## SrAuBi in P-6m2
PET-MAD-S 1.6 (machine-learned potential) results
cell volume per atom: 30.3 Å3/atom
measured: SrAuBi (P63/mmc): volume = 28.80 Å³/atom (diffraction)

## TaWS2Se2 in R3m
rev-vdW-DF2 results
cell volume per atom: 19.7 Å3/atom

## ZrMo2SnSe8 in P2/m, at 4 GPa
LDA results
near-Fermi-level density of states (DOS, window half-width ≈ 0.4 eV): 0.435 states/eV per atom

## CdI2-type MgI2 in P-3m1
r2SCAN+rVV10 results
remark: without LO-TO splitting
highest phonon wavenumber at q = 0 (without LO–TO splitting): 263 cm-1

## Ba2La2ZnW2O12 in R-3
HSE06 results
calculated band gap Eg: 4.81 eV
measured: band gap = 3.75 eV (powder, diffuse reflectance)

## Ti6MoFe in I4/mmm, +1.5% uniaxial strain along [001]
LDA results
near-Fermi-level density of states (DOS, window half-width ≈ 0.2 eV): 1.427 states/eV per atom

## NpAl3 in Pm-3m, +4.5% uniaxial strain along [110], other dimensions held
HSE06 results
remark: not the ground state
near-Fermi-level density of states (DOS, window half-width ≈ 0.2 eV): 0.359 states/eV per atom
spin polarization ratio near the Fermi energy: -14.34 %
largest local magnetic moment (spin contribution): 3.607 μB
strain energy: -106.4 meV per atom
uniaxial stress (tension positive): 3.495 GPa
measured: unstrained NpAl3 (Pm-3m): ordered moment = 1.3 μB (polycrystal, for Np, neutron diffraction and 237Np Mössbauer spectroscopy)

## Ni3CuAl4 in Pmmm
r2SCAN results
cell volume per atom: 12.0 Å3/atom